{"formula": "MoB", "sg": "Pnma, #62", "xc": "SCAN+rVV10", "density of states within about 0.4 eV of the Fermi energy [states/eV per atom]": 0.490}
{"formula": "Ba2Se3 (010)", "sg": "Cmc21, #36", "case": "8.8 Å slab", "xc": "MACE-MPA-0 (machine-learned potential)", "surface energy per unit area [J/m²]": 0.27}
{"formula": "KCO2H (100)", "sg": "Cmcm, #63", "case": "11.7 Å slab", "xc": "BLYP", "conduction band minimum below the vacuum level [eV]": 2.18}
{"formula": "Be2CuGaSe4", "sg": "I-42m", "xc": "DFT (PBEsol)", "hole effective mass (harmonic mean over directions) [m0]": 0.339, "polycrystalline shear modulus in the Voigt-Reuss-Hill approximation [GPa]": 39.15, "Hill-averaged Young's modulus [GPa]": 100.2, "elastic stiffness c11 [GPa]": 110.3, "elastic stiffness c12 [GPa]": 57.21, "elastic stiffness c13 [GPa]": 59.08}
{"formula": "Zn2SiF8", "sg": "C2/m, #12", "xc": "DFT (PBEsol)", "computed widest band gap in the vicinity of the Fermi level [eV]": 4.566, "computed gap between the highest occupied and lowest unoccupied levels [eV]": 4.566}
{"formula": "Y5Ru2Ga", "sg": "Fmmm, #69", "case": "In(Ga), 1-in-4 replacement", "xc": "hybrid DFT (HSE06)", "substitutional energy [eV]": 0.03}
{"formula": "Pd5Sn (10-10)", "sg": "R32, #155", "case": "4.2 Å slab", "xc": "hybrid DFT (HSE06)", "work function Φ [eV]": 4.64}
{"formula": "Na3InCl6", "sg": "R3, #146", "xc": "hybrid DFT (HSE06)", "cell parameter a [angstrom]": 6.908, "c-axis length [angstrom]": 18.47}
{"formula": "Ti23PdIr8", "sg": "I-4m2, #119", "xc": "DFT (r2SCAN)", "cell parameter a [angstrom]": 9.942, "c-axis length [angstrom]": 10.05}
{"formula": "Hf2NiZnN", "sg": "P4/nmm, #129", "xc": "DFT (PBEsol)", "density of states within about 0.2 eV of the Fermi energy [states/eV per atom]": 0.416, "polycrystalline shear modulus in the Voigt-Reuss-Hill approximation [GPa]": 83.50, "Hill-averaged Young's modulus [GPa]": 218.2, "elastic stiffness c11 [GPa]": 256.9, "elastic stiffness c12 [GPa]": 171.8, "elastic stiffness c13 [GPa]": 136.0}
{"formula": "IrPTe (010)", "sg": "Pca21, #29", "case": "12.1 Å slab", "xc": "HISS", "IP [eV]": 5.64}
{"formula": "RbAgC2", "sg": "P4/mmm, #123", "case": "Sr(Rb), 1-in-8 replacement", "xc": "MS-PBEl", "remark": "doubtful: it includes the strain energy of another functional's geometry", "substitutional energy [eV]": -0.24}
{"formula": "Ba3Mg4Au4", "sg": "Immm, #71", "expt.": "a = 4.479, b = 8.431, c = 15.642 Å (single crystal, single-crystal X-ray diffraction, on the paper's own axes)", "xc": "DFT (r2SCAN)", "cell parameter a [angstrom]": 4.447, "b [angstrom]": 8.495, "c-axis length [angstrom]": 15.77, "mass per unit volume [g cm⁻³]": 7.231, "average nearest-neighbor distance [angstrom]": 2.987, "average bond length from Mg to its 10 closest atoms [angstrom]": 3.224}
{"formula": "tetragonal SrMoO4", "case": "Ru(Sr), 1-in-4 replacement", "xc": "DFT (r2SCAN)", "substitutional energy [eV]": 8.71}
{"formula": "SrPdF6 (11-20)", "sg": "R-3m, #166", "case": "7.3 Å slab", "xc": "r2SCAN+rVV10", "conduction band minimum below the vacuum level [eV]": 6.46}
{"formula": "AgS2 (001)", "sg": "Pa-3, #205", "case": "15.3 Å slab", "xc": "HISS+SOC", "computed VBM–CBM gap [eV]": 0.00}
{"formula": "Co4Pt5Ni4", "sg": "I4/m, #87", "xc": "EAM (force field)", "lowest optical phonon frequency at Γ (imaginary shown as negative) [1/cm]": 64.90}
{"formula": "ScIn4N5", "sg": "Cm", "case": "(010) surface, 3.5 Å film", "xc": "HISS", "computed min. direct gap [eV]": 2.484}
{"formula": "Cu2CdSiS2Te2 (110)", "sg": "Fmm2, #42", "case": "11.5 Å slab", "xc": "DFT (PBEsol)", "conduction band minimum below the vacuum level [eV]": 4.19}
{"formula": "YPdBi2 (100)", "sg": "P4/nmm, #129", "case": "9.2 Å slab", "xc": "DFT (PBEsol)", "surface energy per unit area [J/m²]": 0.87}
{"formula": "Sc2Te3 (100)", "sg": "Fddd, #70", "case": "6.1 Å slab", "xc": "hybrid DFT (HSE06)", "conduction band minimum below the vacuum level [eV]": 4.11}
{"formula": "Mn6N", "sg": "C2/m, #12", "case": "neutral C(i), Mn-rich environment, 28 atoms per supercell", "xc": "SCAN", "remark": "doubtful: it includes the strain energy of another functional's geometry", "defect formation enthalpy ΔH_f [eV]": 0.18}
{"formula": "CdSiSb2", "case": "(110) slab, film thickness ~9 Å, plane indexed on the ordered lattice, P replacing the outermost Sb atoms", "xc": "hybrid DFT (HSE06)", "computed VBM–CBM gap [eV]": 0.97}
{"formula": "Sr2FeMoO6 (100)", "sg": "I4/m, #87", "case": "5.5 Å slab", "xc": "DFT (r2SCAN)", "total magnetic moment per atom [μ_B/atom]": 0.40}